C3Ge3Si5Ta in P3m1, trigonal
functional: PET-OMAD-S (machine-learned potential)
lowest zone-center optical phonon frequency (negative if imaginary): -37.76 1/cm

C2MoSi in P3m1, trigonal, (0001) in-plane biaxial strain of +2.4%, no out-of-plane cell relaxation
functional: PBE
DOS within ~0.2 eV of E_F: 0.312 states/eV per atom
average electron speed at the Fermi level: 3.313 10⁵ m/s
strain energy: 20.04 meV atom⁻¹
⟨σ_∥⟩ (tension positive): 10.76 GPa

PbSSeZn in R3m, rhombohedral
functional: BLYP
E_f: -0.71 eV atom⁻¹

Y2RuMnO6 (yttrium ruthenium manganese oxide) in Fm-3m, cubic
functional: PBE+U
theoretical VBM–CBM gap: 0.00 eV

Pb2LaNbO6 (lead lanthanum niobium oxide) in Pmm2, orthorhombic, -1% uniaxial strain parallel to [001]
functional: PBE
remark: doubtful
orientationally averaged effective hole mass (harmonic average): 0.982 m0

ordered CdSn0.5Ge0.5O3 in R3, rhombohedral, (0001) in-plane biaxial strain of +0.8%
functional: HSE06@PBE
theoretical VBM–CBM gap: 2.50 eV

AlGa3N4 in Pm
functional: PBE
ε_s: 10.3

ordered Mg0.25Zn0.75O in Pmm2, orthorhombic, -0.8% uniaxial strain parallel to [100]
functional: PBE+U
strain energy: 0.356 meV atom⁻¹
stress along the uniaxial loading direction (positive for tension): -1.106 GPa

NiO in Fm-3m, +1% biaxial strain in the (001) plane
functional: PBEsol
remark: not the ground state
volume per atom: 8.8 Å³ per atom
experiment: unstrained NiO (Fm-3m): volume = 9.08 Å³/atom (diffraction)

HNaO4SiZn in P2_12_12_1, orthorhombic
functional: PBE+D3(BJ)
orientationally averaged effective hole mass (harmonic average): 2.131 m0

ordered PtGe0.125Si0.875 in Pm, monoclinic
functional: rev-vdW-DF2
theoretical VBM–CBM gap: 0.00 eV

L12 ScPd3 in Pm-3m
functional: PBEsol
DOS within ~0.2 eV of E_F: 0.666 states/eV per atom
average electron speed at the Fermi level: 3.673 10⁵ m/s
VRH shear modulus G: 71.37 GPa
aggregate Young's modulus Y (VRH): 187.7 GPa
second-order elastic constant C11: 229.0 GPa
second-order elastic constant C12: 139.0 GPa

Ga6Al2NP7 in Pm, -1.6% biaxial strain in the (100) plane
functional: PBE
first-shell P bond distance (max.): 2.412 angstrom
ε_⊥ (normal to the (100) plane): 0.980 %

rutile F2Fe in P4_2/mnm, tetragonal
functional: PBE
remark: not the ground state
unit-cell parameter a: 4.732 angstrom
lattice constant c: 3.368 angstrom
crystallographic density D_x: 4.133 g cm⁻³
average nearest-neighbour interatomic distance: 2.009 angstrom
experiment: a = 4.694 Å, density = 4.28 g/cm³ (rutile)

CuAu-type Ga0.5In0.5As
functional: PBEsol
volume per atom: 25.4 Å³ per atom

Pd3ZnO4 (palladium zinc oxide) in Pm-3n, cubic
functional: LDA
remark: doubtful: it includes the strain energy of another functional's geometry
E_f: -0.87 eV atom⁻¹

Gd2CdO4 in I4/mmm, at 4 GPa
functional: PBEsol
magnetic moment: 2.00 Bohr magnetons per atom

ordered TlGaS0.25Se1.75 in P3m1, trigonal
functional: r2SCAN+D3(BJ)
E_f: -0.42 eV atom⁻¹

Ag5Cl2PS4 in Amm2, orthorhombic, +3% uniaxial strain parallel to [001]
functional: r2SCAN
volume per atom: 21.7 Å³ per atom
experiment: unstrained Ag5Cl2PS4 (Amm2): volume = 21.53 Å³/atom (diffraction)

ordered Si0.25Ge0.75 in P-6m2, hexagonal, +2% axial strain along [1-100] at fixed cross-section
functional: Tersoff (force field)
strain energy: 4.328 meV atom⁻¹
stress along the uniaxial loading direction (positive for tension): 3.118 GPa

PtS2 in P-3m1, +0.8% uniaxial strain along [1-100]
functional: LDA
volume per atom: 16.4 Å³ per atom
experiment: unstrained PtS2 (P-3m1): volume = 18.26 Å³/atom (diffraction)

Co-Cu-Al compound Co2CuAl2 in I4/mmm, tetragonal
functional: PBE
magnetic moment: 0.49 Bohr magnetons per atom

CdHgSTe in P3m1, -0.5% biaxial strain in the (0001) plane
functional: vdW-DF-C09
theoretical VBM–CBM gap: 0.00 eV

GaInNSb in Pm, monoclinic
functional: revTPSS
DOS within ~0.2 eV of E_F: 0.204 states/eV per atom

GeSi3VW in P4mm, tetragonal
functional: PBEsol
volume per atom: 13.4 Å³ per atom

CaMgCl4 in C2/m, C2/m order with 67% unlike pairs
functional: r2SCAN+rVV10
theoretical VBM–CBM gap: 5.71 eV

InGa4AlP6 (indium gallium aluminum phosphide) in R3, rhombohedral
functional: PBEsol
K_0: 81 GPa

C2PbSi in P3m1, trigonal
functional: PBE
E_f: 0.84 eV atom⁻¹

Zn8S7Se in P3m1
functional: PBE0@PBE
theoretical E_g (direct): 3.662 eV

ZrSn2N4 (zirconium tin nitride) in R3m, rhombohedral
functional: PBEsol
Debye characteristic temperature from elastic data: 487.2 K

ordered KCl0.5Br0.5 in R-3m, rhombohedral, (0001) in-plane biaxial strain of -1.6%
functional: PBE
unit-cell parameter a: 4.546 angstrom
lattice constant c: 23.03 angstrom
crystallographic density D_x: 2.340 g cm⁻³
average nearest-neighbour interatomic distance: 3.226 angstrom
smallest first-neighbour distance of bromine: 3.304 angstrom
first-shell Br bond distance (max.): 3.304 angstrom

PbSeTeZn in P3m1, trigonal, in the PbCdSeTe lattice
functional: PBEsol
theoretical VBM–CBM gap: 0.38 eV